First-principles data

crystal & space group & case & experimental value & theory & remark & result \\
\hline
Mn6S4SeTe & Cm & - & - & DFT-r2SCAN & not the ground state & volume 24.5 Å^3/atom \\
tetragonal Fr₂NiH₄ & I4/mmm, tetragonal & at 4.5 GPa & - & DD-RSH-CAM & - & calculated smallest valence-to-conduction band gap at the same k-point 4.419 eV; median of the energy distribution of optical transitions 11.64 eV \\
tetragonal Mn₃Fe₇Co₂Pd₂ & P4mm, tetragonal & - & - & DFT-r2SCAN & doubtful: the result may owe much to the strain of another method's geometry & magnetization M 2.31 μ_B/atom \\
trigonal ZrCo₂Sb₂ & P3̄m1, trigonal & at 6 GPa & - & DFT-r2SCAN & - & cell length a 4.270 Å; unit-cell edge length c 5.521 Å; theoretical density 8.620 g/cm^3; mean nearest-neighbour distance 2.558 Å; smallest first-neighbour distance of antimony 2.509 Å; d_max from Sb to its first coordination shell 2.597 Å \\
tetragonal Hf₅In₁₁ & P4mm, tetragonal & - & - & MACE-MPA-0 (machine-learned potential) & - & minimum optical phonon frequency ω_min at the Γ point (imaginary modes negative) 29.40 cm-1 \\
tetragonal AgAsF₄ & P4/mmm, tetragonal & - & - & vdW-DF-C09 & doubtful & hole effective mass (harmonic mean over directions) 5.438 m_0 \\
rhombohedral Sc₂SbSe & R3̄m, rhombohedral & - & - & DFT-PBEsol & - & volume 21.9 Å^3/atom \\
Pb3SnTeSSe2 & C2/m & - & - & DFT-r2SCAN & - & cell length a 28.78 Å; b 4.373 Å; unit-cell edge length c 7.534 Å; theoretical density 7.445 g/cm^3; mean nearest-neighbour distance 3.048 Å; conventional unit cell angle β 95.31 degrees \\
Bi2Te3-type In₂Te₃ & - & - & - & HSE06+D3(BJ) & doubtful: it includes the strain energy of another functional's geometry & energy difference ΔE with respect to the F4̄3m phase -32.95 meV atom⁻¹ \\
tetragonal Au₂AlGaSe₄ & I4̄, tetragonal & - & - & rSCAN & - & ΔH_f -0.48 eV/atom \\
tetragonal Hf₄NbN₄ & I4/m, tetragonal & - & - & DFT-PBEsol & doubtful: two programs disagree under PBEsol & ΔH_f -1.65 eV/atom \\
rhombohedral Ga₆AlAs₆Sb & R3m, rhombohedral & (112̄0) biaxial strain, ε = +3% & - & DFT-r2SCAN & - & strain energy 18.61 meV atom⁻¹; ⟨σ_∥⟩ (tension positive) 4.117 GPa \\
Ba2AgNiSb2 & P-6m2 & - & - & DFT-r2SCAN & - & minimum optical phonon frequency ω_min at the Γ point (imaginary modes negative) 54.70 cm-1 \\
monoclinic Sr₂AuZn & P2₁/m, monoclinic & same cell size and shape as Sr₂RhZn & - & DFT-PBEsol & - & electronic density of states near the Fermi level (within about 0.2 eV) 0.595 states/eV per atom \\
CdCl2-type CoCl₂ & R3̄m, rhombohedral & - & volume = 21.09 Å³/atom (diffraction) & SCAN+rVV10 & - & volume 20.5 Å^3/atom \\
MoAu3 & Pmmn & - & - & DFT-PBEsol & - & magnetization M 0.21 μ_B/atom \\
orthorhombic Ag₂SnGeTe₄ & Fmm2, orthorhombic & - & - & vdW-DF2 & - & volume 37.3 Å^3/atom \\
monoclinic GaB₃N₂Sb₂ & Pm, monoclinic & - & - & rev-vdW-DF2 & - & ΔH_f 0.26 eV/atom \\
trigonal ZrTaSTe₃ & P3m1, trigonal & (0001) biaxial strain, ε = -1.5% & - & optB88-vdW & doubtful & strain energy 4.414 meV atom⁻¹ \\
rhombohedral Pt₆Se & R3̄m, rhombohedral & - & - & GFN1-xTB (tight binding) & without LO-TO splitting & highest optical phonon frequency at Γ 153 cm-1 \\
Mg2ZnSnO4 & C2/m & - & - & DFT-PBEsol & doubtful: it relaxed to a cell whose proportions differ from the given one's by over 8% & hole effective mass (harmonic mean over directions) 1.351 m_0; shear modulus (VRH average) 50.38 GPa; polycrystalline Young's modulus (Hill) 134.2 GPa; median of the energy distribution of optical transitions 4.814 eV; Poisson's ratio ν_H in the Hill approximation 0.332 \\
tetragonal CrPt₅ & P4/mmm, tetragonal & - & - & PET-OMat-S (machine-learned potential) & without LO-TO splitting & highest optical phonon frequency at Γ 259 cm-1 \\
A15 Cr₃Pt & Pm3̄n, cubic & at 10 GPa & - & DFT-r2SCAN & - & electronic density of states near the Fermi level (within about 0.2 eV) 1.339 states/eV per atom \\
orthorhombic WInO₄ & Cmmm, orthorhombic & - & - & MACE-MPA-0 (machine-learned potential) & doubtful: it relaxed to a cell whose proportions differ from the given one's by over 8% & shear modulus (VRH average) 74.83 GPa; polycrystalline Young's modulus (Hill) 197.4 GPa; Poisson's ratio ν_H in the Hill approximation 0.319; aggregate compressional wave velocity V_P 5.973 km s⁻¹; polycrystalline shear wave velocity 3.080 km s⁻¹; elastic Debye temperature θ_D 439.8 K \\